[r2SCAN] double perovskite AuAgCs2Cl6 (I4/mmm): atomic volume = 29.6 Å³/atom; vs experimental value: volume 29.98 Å³/atom (diffraction)
[MS1] In2CS (P-4m2): atomic volume = 21.0 Å³/atom
[r2SCAN] orthorhombic BiNbTi5Zr (Amm2): atomic volume = 18.8 Å³/atom
[PBEsol] orthorhombic Al4PtIr3 (Pmmm): atomic volume = 13.6 Å³/atom
[SevenNet-l3i5 (machine-learned potential)] monoclinic PbBa2SrTe4 (P2/m): atomic volume = 40.4 Å³/atom
[PBEsol] tetragonal Al4Ni2PtCo (P4mm): atomic volume = 12.3 Å³/atom
[r2SCAN] V2FeGa (Ama2): atomic volume = 12.3 Å³/atom
[MACE-MPA-0 (machine-learned potential)] orthorhombic Sc7ZrSi (Fmm2): atomic volume = 22.3 Å³/atom
[HSE06] monoclinic AgSrSbSe3 (P21/m): atomic volume = 26.9 Å³/atom
[r2SCAN] CuGaAl (P4/nmm): atomic volume = 15.7 Å³/atom
[EAM (force field)] orthorhombic AlPt3Fe2 (Cmmm): atomic volume = 13.5 Å³/atom
[PET-OMat-S (machine-learned potential)] hexagonal Fe6ZrGe6 (P6/mmm) (remark: not the ground state): atomic volume = 13.8 Å³/atom; vs experimental value: volume 13.59 Å³/atom (diffraction)
[vdW-DF3-opt2] rhombohedral SnAu5 (R32): atomic volume = 18.4 Å³/atom; vs experimental value: volume 17.88 Å³/atom (diffraction)
[r2SCAN] tetragonal Ga3InAs2Sb2 (P-4m2): atomic volume = 27.2 Å³/atom
[r2SCAN] orthorhombic Cu2Ti (Cmcm): atomic volume = 13.1 Å³/atom
[PBEsol] orthorhombic Ti2HfSiO8 (Cmmm): atomic volume = 10.2 Å³/atom